With r2SCAN+rVV10, we obtain for the (010) face of LiPbOI (space group C2/m) (4.1 Å slab) an ionization potential of 5.5 eV.

With DFT (LDA), we obtain for the (010) face of Sc2InY2N5 (space group Immm) (4.7 Å slab) an ionization potential of 4.0 eV.

In the lab, the (110) surface of InP (F-43m) shows an ionisation energy of 5.77 eV (single crystal, (110) face, 1x1 surface). With HSE06@PBE, we obtain for the (110) face of zinc-blende indium phosphide (16.7 Å slab) an ionization potential of 5.6 eV.

With DFT (LDA), we obtain for the (11-20) surface of GaAlNAs (space group R3m) (3.5 Å film) an ionization potential of 5.7 eV.

With hybrid DFT (HSE06), we obtain for the (11-20) face of InGaSb2 (space group P3m1) (4.5 Å slab) an ionization potential of 5.5 eV.

With vdW-DF-cx, we obtain for the (010) face of InGaAl2P4 (space group Cm) (9.8 Å slab) an ionization potential of 5.4 eV.

With HSE06@PBE, we obtain for the (110) face of 3C-silicon carbide (7.8 Å thick hydrogen-passivated film) an ionization potential of 5.7 eV.

Experimentally, MgO (Fm-3m) has an ionisation energy of 9.1 eV (UPS). Calculations on the (001) surface of MgO (space group Fm-3m) (10.5 Å film) with DFT-PBE yield an ionization potential of 5.0 eV.

Calculations on the (001) face of hafnium titanate (HfTiO4) (space group P2_1) (5.1 Å slab) with DFT-PBE yield an ionization potential of 4.6 eV.

Calculations on an ultrathin sheet of Sb2SeTe2 (+0.75% in-plane biaxial strain) with LAK (remark: doubtful) yield an ionization potential of 5.6 eV.

With BLYP, we obtain for the (110) surface of InAlN2 (space group I-42d) (9.9 Å film) an ionization potential of 5.1 eV.

Calculations on an ultrathin sheet of Hf2ZrS6 (space group C2/m) (2L) with PBE+D3(BJ) yield an ionization potential of 6.3 eV.

Calculations on an ultrathin sheet of SnZnS2 with hybrid DFT (HSE06) (remark: doubtful) yield an ionization potential of 6.6 eV.

With PBE0@PBE, we obtain for the (11-20) surface of InGaAlN3 (space group P3m1) (9.9 Å film) an ionization potential of 6.5 eV.

As measured, Ge2SSe (alloy, Pnma) has an ionisation energy of 5.6 eV (XPS). With HSE06@PBE, we obtain for an ultrathin sheet of Ge2SSe (space group P2_1/m) (3L) an ionization potential of 4.9 eV.

Calculations on the (101) surface of CdIn2Se4 (space group I-42m) (10.6 Å film) with DFT-PBEsol yield an ionization potential of 5.8 eV.